formula  space group  system  theory  remark  result  lab value
SnHf2S2Se4  P3m1  substitutional phosphorus on the selenium site (P_Se) (site 2 of 4), 1 out of 16  DSH  -  calculated widest gap near the Fermi level 0.751 eV; calculated gap between filled and empty levels 0.000 eV  -
LaPdGa2Ge  C2  -  r²SCAN  -  lattice constant a 6.034 Å; lattice constant b 10.74 Å; lattice constant c 4.228 Å; density 7.766 g/cm³; mean distance to the nearest neighbour 2.680 Å; mean distance from Ga to its 4 nearest neighbours 2.553 Å  -
ZrPbTl2S4  C2/c  neutral interstitial hydrogen (H_i), 32-atom simulation cell  r2SCAN+rVV10  doubtful  net spin moment of the cell 0.333 μB; largest spin moment on one atom 0.094 μB  -
YLa3Ba4Te8  R-3m  neutral lanthanum self-interstitial (La_i), 32-atom simulation cell  vdW-DF3-opt1  -  density of states within about 0.4 eV of the Fermi level 0.556 states/eV per atom  -
C54-TiSi2  -  substitutional indium on the titanium site (In_Ti), 1 out of 12  r2SCAN+SOC  doubtful: it includes the strain energy of another functional's geometry  substitution energy 4.52 eV  -
BiIrS  P2_13  -  HSE06  -  volume 19.3 Å³ per atom  -
Ni2Pd4Ge2Si  Amm2  substitutional gold on the palladium site (Au_Pd) (site 1 of 3), 1 out of 16  HSE06  -  density of states within about 0.4 eV of the Fermi level 0.166 states/eV per atom  -
Zr5Se4 (110) surface  I4/m  film 14.6 angstroms in thickness  HSE06  -  calculated band gap 0.00 eV  -
Ir3W (111) surface  Pm-3m  film 8.9 angstroms in thickness  HSEsol  -  work function 5.59 eV  -
post-perovskite MgGeO3  Cmcm  -  r²SCAN  -  volume 9.1 Å³ per atom  MgGeO3 (C2/c): volume 10.88 Å³/atom (293 K, diffraction)
GaIn6ScN8  C2/m  neutral gallium-on-indium antisite defect (Ga_In) (site 2 of 3), 32-atom simulation cell  HSE06  doubtful: the cells may differ in a second way, such as a distortion that only some of them made, so their differences needn't come from the stated change  calculated widest gap near the Fermi level 1.459 eV; calculated gap between filled and empty levels 1.459 eV  -
2H-NbTe2  -  atomically thin sheet, 2-layer  rev-vdW-DF2  -  density of states within about 0.2 eV of the Fermi level 1.017 states/eV per atom  -